* Co2B [I4/mcm]: r2SCAN maximum atomic magnetic moment μ_max 1.43 Bohr magnetons, Fermi-level spin polarization magnitude 46 %, energy change from FM to the most stable non-FM ordering 46 meV per magnetic atom; vs observed: ordered moment 0.76 μB (tetragonal I4/mcm, for Co, magnetization)
* thortveitite-type Sc2Si2O7: an optimally tuned hybrid (PBE-based) calculated E_g,dir − E_g,fund (OT hybrid functional) 0.21 eV, optimally tuned short-range exact-exchange fraction 33.1 %, spread of the WF selected for tuning 0.94 Å²
* ThSi2-type YSi2 [I4_1/amd]: PBEsol volume 19 A^3/atom; vs observed: YSi2 (P6/mmm): volume 17.53 Å³/atom (diffraction)
* ZnMoN2 [P6_3/mmc]: r2SCANh calculated direct gap E_g^dir 2.26 eV, calculated band gap in the presence of spin-orbit coupling 1.29 eV, crystal density 8.03 g cm⁻³, E_compound − E_competing phases 17 meV/atom
* Bi4GeO7Te [Pmc2_1]: r2SCAN shear modulus G 39 GPa, E 97 GPa
* CsLaNi4P4 [P4/nmm]: r2SCAN charge-current spin polarization P_j (majority spin positive) 0.00 %, smallest principal plasma frequency 0.24 eV, ω_p (maximum over directions) 4.93 eV, resistivity–mean free path product 14.7 10⁻¹⁶ Ω m², ρλ figure of merit along the optimum axis 9.8 10⁻¹⁶ Ω m², r.m.s. velocity on the Fermi surface 4.36 10⁵ m/s
* ZnInON [P3m1]: HSE06 magnetic moment per atom 0.0 Bohr magnetons per atom
* TiPt4Zn2Al [P4/mmm]: PBEsol bulk elastic modulus 212 GPa
* Zn(OH)2·H2O [P1]: r2SCAN static ε_r 5
* Ru2Al4Si [Pnma]: r2SCAN volume 15 A^3/atom
* LuMoO3 [Pnma]: r2SCAN+U shear modulus G 65 GPa, E 175 GPa
* Ca3Y2As3 [P6_3/mcm]: r2SCAN magnetic moment per atom 0.0 Bohr magnetons per atom
* Na2NiC4 [C2/m]: HSE06 (remark: without LO-TO splitting) highest optical phonon frequency at Γ 2035 1/cm
* Th2Zn17-type Dy2Zn17: r2SCAN formation energy from the elements -0.3 eV atom⁻¹
* Ga2SnTe4 [I422]: an independent-particle absorption spectrum (r2SCAN+rVV10, shifted to HSE06's gap) (remark: by direct transitions alone, 0.18 eV above the indirect gap) photon energy at which the absorption coefficient reaches 1 μm⁻¹ 1.38 eV
* TaBeB [P63/mmc], spin-orbit: if heavy: the Boltzmann equation for a metal (r2SCAN, scaled by Ziman's formula, with PBEsol's spin-orbit correction) ρ_ph(77 K) from Ziman's formula (r2SCAN, with any SOC correction) 1.34 μΩ-cm